DFT results

orthorhombic GeS [Pnma], sheet, 3 layers | DFT (PBEsol) | valence band maximum below the vacuum level: 4.95 eV [expt.: GeS (orthorhombic (GeS-type, Pnma)): ionisation energy 5.7 eV (photoemission)]
1T-platinum diselenide [P-3m1], nanosheet, layer count 3 | DFT-LDA (remark: doubtful) | WF: 4.92 eV
MgGeBr6 [R3], sheet, 1 layer | PBEsol+D3(BJ) | calculated lowest direct bandgap: 1.495 eV
Na3BiSe4 [I-43m], neutral V_{Bi} center, supercell size: 32 atoms, reference: pure elements | WC (remark: doubtful: it includes the strain energy of another functional's geometry) | ΔE_f: 0.47 eV
ordered Ga0.2Al0.8As [R3m] | DFT (PBE) | lowest q = 0 optical phonon frequency ν_opt (minus sign if imaginary): 47.03 1/cm
CrFe4B2Si [I4/mcm] | TPSS | magnetization M: 0.82 Bohr magnetons per atom
Al3B2P5 [Imm2] | HSE06@PBE | calculated lowest direct bandgap: 1.312 eV
cristobalite-type boron phosphate, Si_{B} center, 1 of 5 replaced | PBE0 | calculated largest gap near E_F: 6.504 eV | calculated energy gap between occupied and unoccupied states: 1.924 eV | total spin moment per cell: 1 Bohr magnetons | largest local spin magnetic moment μ_spin: 0.268 Bohr magnetons
ZrNbN2 [P-6m2], (11-20) surface, 9.2 Å film | PET-OMat-S (machine-learned potential) | surface energy: 2.12 J/m^2
Bi3AsSe6 [Cm] | MACE-MPA-0+D3(BJ) (machine-learned potential) | lowest q = 0 optical phonon frequency ν_opt (minus sign if imaginary): 29.41 1/cm
Mg3Zn2HgO6 [C2], (100) surface plane, 4.9 Å slab | PBE0+D4 | CBM depth below vacuum: 3.51 eV
BaCuTeF [P4/nmm] | SevenNet-l3i5 (machine-learned potential) | E_f: -1.95 eV atom⁻¹
CdHgZn6Se8 [Cm] | DFT (PBE) | ρ_calc: 5.509 g cm⁻³ | ⟨d_NN⟩: 2.507 Å | unit-cell edge length a: 28.21 Å | lattice parameter b: 4.133 Å | lattice constant c: 7.148 Å | conventional unit-cell parameter β: 104.7 deg
diamond cubic Si [Fd-3m] | DFT (PBEsol) | longitudinal wave speed c_L in a polycrystal: 8.703 km s⁻¹ | polycrystalline shear wave velocity: 5.151 km s⁻¹ | elastic Debye temperature θ_D: 625.0 K [expt.: longitudinal speed of sound 8.43 km/s (approximate, anisotropic), transverse speed of sound 5.35 km/s (298 K, isotropic average from elastic moduli), Debye temperature 647 K]
Ce2TeI2 [R-3m], nanosheet, layer count 2 | LDA (VWN) | DOS within ~0.2 eV of E_F: 3.394 states/eV per atom | spin polarization near the Fermi level: 83.49 % | largest local spin magnetic moment μ_spin: 1.018 Bohr magnetons
Ag3Cd [P63/mmc], (0001) surface plane, 7.1 Å slab | DFT (PBEsol) | surface energy: 0.92 J/m^2
Au2In3Sn [R-3m] | r2SCAN+rVV10 | DOS within ~0.4 eV of E_F: 0.311 states/eV per atom
zinc-blende boron antimonide, (110) surface plane, 9.3 Å slab | RPBE | valence band maximum below the vacuum level: 4.68 eV
GeSi5N8 [I-4], Sb substituting for Si (site 2 of 2), 1 in 10 | DFT-LDA | calculated largest gap near E_F: 1.305 eV | calculated energy gap between occupied and unoccupied states: 0.000 eV
Si3GeSn2 [Imm2], (100) surface plane, hydrogen-terminated film, 6.1 Å thick | DFT (PBEsol) | CBM depth below vacuum: 3.59 eV
SrScSi4 [I-4m2], (100) surface plane, 6.3 Å slab | r2SCAN meta-GGA | surface energy: 0.78 J/m^2
ilmenite-type MnNiO3 | HSE06 hybrid DFT (remark: not the ground state) | calculated largest gap near E_F: 2.531 eV | calculated energy gap between occupied and unoccupied states: 2.531 eV | largest local spin magnetic moment μ_spin: 3.129 Bohr magnetons [expt.: ordered moment 2.2 μB (for Mn, neutron diffraction); MnNiO3 (rhombohedral, R-3): band gap 2.2 eV (nanostructure, UV-visible absorption)]
CdMg3Se2Te2 [Cmm2] | HSE06@PBE | calculated band-gap energy: 2.24 eV
TiRuTe [F-43m], Sb_{Te} center, 1 of 8 replaced | TASK (remark: doubtful: the moment doesn't fit the electron count, so bands are partly filled on this k-mesh) | total spin moment per cell: 0.775 Bohr magnetons | largest local spin magnetic moment μ_spin: 0.162 Bohr magnetons
Ga6Te2SeS3, sheet | rSCAN (remark: doubtful: it includes the strain energy of another functional's geometry) | mixing energy relative to isostructural Ga3TeSe2 and Ga3TeS2 sheets: 0.842 meV/atom
SnBiSbTe4 [C2/m], sheet, 1 layer | DFT-LDA (remark: doubtful: it includes the strain energy of another functional's geometry) | E_f: -0.14 eV atom⁻¹
In2Te5 [I4/m], (100) surface, 4.0 Å film | DFT (PBEsol) | WF: 5.57 eV
Ti [Fm-3m], (001) surface, 18.3 Å film | DFT (PBE) | WF: 3.78 eV [expt.: Ti (hcp, P63/mmc): work function 4.33 eV]
ordered In0.5Ga0.5Sb [P3m1] | PET-MAD-S 1.6+D3(BJ) (machine-learned potential) (remark: without LO-TO splitting) | highest optical phonon frequency at Γ: 209 1/cm
WMo2Si6 [Immm], (001) surface plane, 14.4 Å slab | DFT (PBEsol) | ⟨d_NN⟩: 2.564 Å | extent of the slab's atomic coordinates along the surface normal: 12.69 Å | separation of the closest pair of atoms: 2.505 Å
ZnGe2O5 [Cmcm] | r2SCAN meta-GGA | incompressibility: 199 GPa
ruthenium (Ru), (0001)-oriented film, thickness ≈ 9 Å, Mo substituted for the outermost Ru | r2SCAN meta-GGA | DOS within ~0.2 eV of E_F: 0.856 states/eV per atom